Measurements on undoped HfS2 (1T layered, P-3m1) find a band gap of 2.0 eV. PBE+D3(BJ) gives N_S in 1T-HfS2 (P-3m1, trigonal) (doped at 1 in 18, biaxially strained by -1% in the (0001) plane) a calculated largest energy gap near the Fermi level of 0.977 eV and a calculated ε(lowest unoccupied) − ε(highest occupied) of 0.000 eV.
GGA-PBEsol predicts that neutral V_O (site 3 of 4) in Nb2YLaO8 (C2, monoclinic) (cell size N_atoms = 24) has a calculated largest energy gap near the Fermi level of 2.682 eV and a calculated ε(lowest unoccupied) − ε(highest occupied) of 0.901 eV.